Computed values

TASK run on BiAuRb2 in Cmcm, at the lattice parameters of Rb2AgBi finished: computed VBM–CBM gap = 2.14 eV
PBE0 run on GaBNAs in P-6m2, at a pressure of 1 GPa finished: computed VBM–CBM gap = 1.03 eV
GLLB-SC run on dilithium oxide (Li2O) in Pnma, ε = +1.6% along [100], all other strain components zero finished: computed VBM–CBM gap = 9.48 eV [lab value: unstrained Li2O (Fm-3m): band gap = 8.0 eV]
LDA (VWN) run on C15 Co2Nb, (001)-plane biaxial strain: +1% finished: computed VBM–CBM gap = 0.00 eV [lab value: unstrained Co2Nb (MgCu2 type, Fd-3m): band gap = 0 eV (a metal, no gap)]
revTPSS run on AlSCl in P3m1, ε_[1-100] = +1.5%, uniaxial finished: computed VBM–CBM gap = 3.80 eV
DD-PBE0+SOC run on HSbS2 in C2/m, under biaxial strain of +2.4% in the (010) plane, other dimensions fixed finished: computed VBM–CBM gap = 2.04 eV
HSE06 hybrid DFT run on Sr2SeTe in R3m finished: computed VBM–CBM gap = 3.23 eV
DFT (PBEsol) run on Hg4SiGe3Te4 in P3m1 finished: computed VBM–CBM gap = 0.00 eV